Computed values

[GGA-PBE] FeMn3Ge4 [R3], at p = 4 GPa: volume per atom = 12.9 Å³ per atom
[GGA-PBEsol] FePtNi [P3m1]: volume per atom = 12.6 Å³ per atom
[MACE-MPA-0 (machine-learned potential)] Ag3Cu2Au3 [P-4m2], (001) in-plane biaxial strain of +1.5%: volume per atom = 16.7 Å³ per atom
[GGA-PBE] Si2GeO6 [C222], at p = 20 GPa: volume per atom = 10.3 Å³ per atom
[GGA-PBE] β-Ta [P4_2/mnm]: volume per atom = 18.7 Å³ per atom [lab value: Ta (P-421m): volume 18.41 Å³/atom (diffraction)]
[GGA-PBE] Ni6LaSi4 [P-6m2]: volume per atom = 13.2 Å³ per atom
[r²SCAN] MoC2 [P6_222]: volume per atom = 8.8 Å³ per atom
[GFN1-xTB (tight binding)] AlTi3O6 [R3]: volume per atom = 9.5 Å³ per atom
[GGA-PBEsol] PbSi7C4Ge4 [P3m1], at p = 5 GPa: volume per atom = 14.6 Å³ per atom
[GGA-PBEsol] famatinite (Cu3SbS4), (100) in-plane biaxial strain of -1.5%: volume per atom = 18.9 Å³ per atom [lab value: unstrained Cu3SbS4 (I-42m): volume 19.49 Å³/atom (diffraction)]
[PET-OMAD-S (machine-learned potential)] MoW2Si6 [C222], +0.75% [100] uniaxial strain: volume per atom = 13.3 Å³ per atom
[rev-vdW-DF2] AlScN2 [R-3m], (10-10) in-plane biaxial strain of +0.5%: volume per atom = 10.0 Å³ per atom
[PET-MAD-S 1.6+D3(BJ) (machine-learned potential)] PbSnBa2O6 [Fm-3m], (001) in-plane biaxial strain of +2%: volume per atom = 15.3 Å³ per atom
[PET-OMAD-S (machine-learned potential)] WMoP2As2 [Cm], +2% biaxial strain in the (100) plane: volume per atom = 16.1 Å³ per atom
[GGA-PBE] Zn2SnGeO6 [R3]: volume per atom = 10.8 Å³ per atom
[PW91] AgInO [Cmme]: volume per atom = 18.9 Å³ per atom
[PET-OMat-S (machine-learned potential)] Ga2ZnTe4 [Aem2]: volume per atom = 31.8 Å³ per atom
[PET-OMat-S (machine-learned potential)] Ru3HgC [Pm-3m], -2% uniaxial strain along [110]: volume per atom = 13.7 Å³ per atom
[MACE-MPA-0 (machine-learned potential)] Zr2Te3 [R-3]: volume per atom = 28.7 Å³ per atom
[PBE+D3+U] Cd2SeTe [P3m1]: volume per atom = 31.7 Å³ per atom
[MACE-MPA-0 (machine-learned potential)] TaZnNdPbO6 [F-43m], at p = 20 GPa: volume per atom = 12.0 Å³ per atom
[SevenNet-l3i5 (machine-learned potential)] BiSnCuAu [P3m1], (11-20) in-plane biaxial strain of +1%: volume per atom = 23.0 Å³ per atom
[PET-OMAD-S (machine-learned potential)] Ga3P2Sb [P3m1]: volume per atom = 22.7 Å³ per atom
[PBE+D3(BJ)] Ga2Li2SSe3 [P3m1]: volume per atom = 19.5 Å³ per atom
[GGA-PBEsol] tetragonal YOF: volume per atom = 13.0 Å³ per atom [lab value: YOF (R-3m): volume 13.10 Å³/atom (diffraction)]
[GFN1-xTB (tight binding)] In2PAs [P-4m2], (100) in-plane biaxial strain of -1%: volume per atom = 27.0 Å³ per atom
[GGA-PBEsol] NaCl-type SnS: volume per atom = 23.6 Å³ per atom [lab value: volume 24.39 Å³/atom (diffraction)]
[SevenNet-0 (machine-learned potential)] TiSiO4 [P4_122]: volume per atom = 20.8 Å³ per atom
[PET-OMat-S (machine-learned potential)] InTlClBr [P4mm]: volume per atom = 31.6 Å³ per atom
[SevenNet-l3i5+D3(BJ) (machine-learned potential)] In2TeSe [Cm]: volume per atom = 32.4 Å³ per atom
[GGA-PBE] ErFe2Si3 [I4/mmm]: volume per atom = 15.1 Å³ per atom
[MACE-MPA-0 (machine-learned potential)] SnRuPb2O6 [P4/mmm], at p = 15 GPa: volume per atom = 12.4 Å³ per atom